First-principles data

Formula  Symmetry  System  Functional  Remark  Formation energy from the elements [eV per atom]  measured
trigonal ZrRbCsF₆  No. 164  P-3m1-type order, 100% pairs of dissimilar atoms  AM05  doubtful: it includes the strain energy of another functional's geometry  -3.34  -
monoclinic Fe₈MnCa₄O₁₇  No. 5  -  PBE+U  -  -2.18  -
monoclinic ordered Sc₀.₄In₀.₄Al₀.₂N  No. 8  -  MS2  doubtful: it includes the strain energy of another functional's geometry  -0.93  -
Sr2HfFeO6  Fm-3m  -  TPSS  doubtful: it includes the strain energy of another functional's geometry  -2.71  -
trigonal ordered Cd₀.₇₅Mg₀.₂₅Se₀.₇₅Te₀.₂₅  No. 156  -  PET-OMAD-S (machine-learned potential)  -  -0.63  -
monoclinic PtCoGe₂  No. 4  -  r²SCAN  doubtful: it includes the strain energy of another functional's geometry  -0.07  -
TiNbSi2  Pmmm  -  GGA-PBE  -  -0.44  -
trigonal TiSSe  No. 164  -  PBE+D3(BJ)  -  -1.27  -
tetragonal Al₂LuYO₆  No. 121  -  MACE-MPA-0 (machine-learned potential)  -  -3.42  -
trigonal HfWSe₄  No. 156  -  rVV10  -  -0.68  -
ScFe2O4  I41/a  -  PBE+U  -  -2.22  -
orthorhombic Pb₃GeSn₂  No. 44  -  GGA-PBEsol  -  0.22  -
RbKMg2F6  Fm-3m  -  MS2  doubtful: it includes the strain energy of another functional's geometry  -3.21  -
rhombohedral Ni₃Hf  No. 166  -  PET-OMat-S (machine-learned potential)  -  -0.53  Ni3Hf (P63/mmc): formation enthalpy -200 kJ/mol, or -0.52 eV per atom
orthorhombic Nb₂LiO₅  No. 59  -  PBE+D3(BJ)  -  -2.48  -
hexagonal CuLiH₂  No. 194  -  GGA-PBE  -  -0.03  -
rhombohedral bismuth sodium titanate  No. 146  -  LAK  doubtful: it includes the strain energy of another functional's geometry  -2.71  -
tetragonal ordered Sr₀.₅Ca₀.₅TiO₃  No. 123  -  GGA-PBEsol  -  -3.24  -
trigonal ordered TlGaS₀.₅Se₁.₅  No. 156  -  PBE+D4  doubtful: it includes the strain energy of another functional's geometry  -0.34  -
KLiNb2O6  R3  -  SevenNet-0 (machine-learned potential)  -  -2.45  -
cubic GaB₃P₄  No. 215  -  GGA-PBE  -  -0.20  -
hexagonal ordered InSe₀.₅S₀.₅  No. 187  P-6m2-type order, 0% pairs of dissimilar atoms  r²SCAN+D3(BJ)-ATM  -  -0.71  -
La3YC  Pm-3m  -  LAK  doubtful: it includes the strain energy of another functional's geometry  0.11  -
monoclinic In₄Sb₃Bi  No. 8  -  LAK  doubtful: it includes the strain energy of another functional's geometry  -0.24  -